| Formula | Space group | measured | Theory | Bulk modulus B_0 [GPa] |
|---|---|---|---|---|
| Li₅Cd₂N₃ | #166 | - | r²SCAN | 76 |
| Ti₇NbN₈ | #225 | - | r²SCAN | 301 |
| Na₃ScF₆ (sodium hexafluoroscandate) | #206 | Na3ScF6 (P21/c): bulk modulus = 46 GPa (single crystal, high-pressure single-crystal X-ray diffraction) | r²SCAN+rVV10 | 49 |
| Sc3ZrSi3Bi | Cmcm | - | r²SCAN+rVV10 | 90 |
| ThSiS₄ | #141 | - | r²SCAN | 70 |
| 2H-tungsten disulfide | - | bulk modulus = 61 GPa | r²SCAN+rVV10 | 61 |
| Hf₂In₂C | #166 | - | r²SCAN | 111 |
| paramontroseite VO2 | Pnma | VO2 (monoclinic M1, P21/c): bulk modulus = 194 GPa (single crystal, 300 K, single-crystal XRD equation of state) | r²SCAN | 90 |
| ZrNbC₂ | #194 | - | r²SCAN | 267 |
| NaSrBO₃ (sodium strontium orthoborate) | #14 | - | r²SCAN | 81 |
| CoNi₃N | #221 | - | r²SCAN | 223 |
| TiNb2Co2NiSi3 | Pnma | - | r²SCAN | 218 |
| Ho₂Cu₃ScO₆ | #193 | - | r²SCAN | 139 |
| Mg2Pd5Te | Pbam | - | r²SCAN | 125 |
| Sn₃GeO₆ | #146 | - | r²SCAN | 33 |
| Sr₂Au₂O₇ | #74 | - | r²SCAN | 140 |
| CuAlBPN₄ | #82 | - | r²SCAN+rVV10 | 272 |
| AgCoSbTe₃ | #4 | - | r²SCAN+rVV10 | 75 |
| Sr₂NiSi₂ | #11 | - | r²SCAN | 47 |
| Ca3Sn2As2Se2 | P-3m1 | - | r²SCAN | 48 |
| Sc₆AsS₅ | #12 | - | r²SCAN | 103 |
| Cd₃₁TcTe₂₄Se₈ | #35 | - | r²SCAN+rVV10 | 45 |
| Lu₄BiSb₃ | #221 | - | r²SCAN+rVV10 | 68 |
| CsIn₄As₃Se₂ | #115 | - | r²SCAN+rVV10 | 42 |
| CoIrGa₂ | #225 | - | r²SCAN | 200 |
| SrTa₂Se₄ | #57 | - | r²SCAN+rVV10 | 75 |
| Li2PrBO4 | I-42m | - | r²SCAN | 157 |
| Au₄AlS₂ | #147 | - | r²SCAN | 100 |
| HfGeSi | Cmcm | - | GGA-PBEsol | 131 |
| Zr4Co2C | Fd-3m | - | r²SCAN | 142 |
| SrYAgS₃ | #12 | - | r²SCAN | 64 |
| InGa₃Te₄ | #6 | - | r²SCAN+rVV10 | 22 |